Computed values

Calculations on ordered Mg$_{0.5}$Hg$_{0.5}$S [Cm, monoclinic] with LDA yield a V/N of 20.9 A^3/atom.

Calculations on RhNbGe [F-43m, cubic] with PBEsol yield a c$_{44}$ of 91.89 GPa, a Hill-averaged Poisson ratio of 0.328, a polycrystalline P-wave velocity of 5.808 km/s, a polycrystalline transverse sound velocity of 2.941 km/s and a θ$_{D}$ from the mean sound velocity of 380.3 K.

Calculations on GaAgTe$_{2}$ [I-42d, tetragonal] with PET-MAD-S 1.6 (machine-learned potential) yield a V/N of 30.8 A^3/atom. Measurements on it find a volume of 29.51 Å³/atom (diffraction).

Calculations on CuIr$_{2}$Sc$_{3}$ [P4/mmm, tetragonal] with PBEsol yield a c$_{44}$ of 74.30 GPa, an orientationally averaged unscreened plasma frequency of 4.681 eV, a ħω_p,ab of 4.433 eV, an intraband plasma frequency ω$_{p}$ (E ∥ c) of 5.140 eV, a bulk resistivity × MFP, directional mean of 13.47 10⁻¹⁶ Ω m² and a ρ$_{0λ}$ within the basal plane of 14.69 10⁻¹⁶ Ω m².